Calculated properties

Calculations on CoVF₈ (P2₁, #4) (transition: Néel) with r2SCAN+U fit to orders yield a paramagnetic Curie temperature θ_p by total-energy mapping of magnetic orders of -429 K, a spin-wave bandwidth from exchange constants fitted to magnetic orderings of 51 meV and a spin-wave speed c from a spin model fitted to the energies of magnetic orderings of 19.9 km/s.
Calculations on alpha-BiF₃ with HSE yield a theoretical smallest valence-to-conduction band separation at the same k-point of 5.96 eV.
With GGA-PBE, we obtain for GdMg₇ (Im3̄m, #229) a modulus of rigidity of 20 GPa and a Young's modulus of elasticity of 50 GPa.
Calculations on Ra₂LaBiO₆ (Fm3̄m, #225) with HSE yield a theoretical E_g of 3.67 eV.
Measurements on LiOH (P4/nmm) find a density of 1.45 g/cm³ (298 K). With r2SCAN+D4, we obtain for LiOH (P4/nmm, #129) a density ρ of 1.54 g/cm^3 and an E_hull (compound itself excluded from the hull) of 5 meV per atom.
Calculations on AgFeO3 (P4/mbm) with r²SCAN yield a max. atomic moment of 2.92 μB, a μ_0M_s of 0.68 T, an absolute spin polarisation at the Fermi level of 46 % and a ferromagnetic stabilization energy relative to the lowest competing magnetic order of 6 meV per magnetic atom.
With r²SCAN, we obtain for KPtAu (Imma) a formation energy from the elements of -0.32 eV atom⁻¹.
In the lab, VN (Fm-3m) shows a volume of 8.79 Å³/atom (diffraction). With GGA-PBE, we obtain for VN (R3̄m, #166) a V/N of 8.6 Å³ per atom.
Calculations on TcBr₄ (P2/c, #13) with r2SCAN+rVV10 yield a density ρ of 4.82 g/cm^3, an E_hull (compound itself excluded from the hull) of -150 meV per atom and a cohesive energy of the solid of 3.08 eV atom⁻¹.
When MoS2 (R3m) is measured, the volume is 17.73 Å³/atom (diffraction). Calculations on MoS₂ (P31m, #157) with GGA-PBE yield a V/N of 20.8 Å³ per atom.
Calculations on KZnBi (P6₃/mmc, #194) with r²SCAN yield a net magnetization of 0.00 μB per atom.
With r2SCAN+U, we obtain for KVCl₂F₂ (P4/mbm, #127) a net magnetization of 0.00 μB per atom.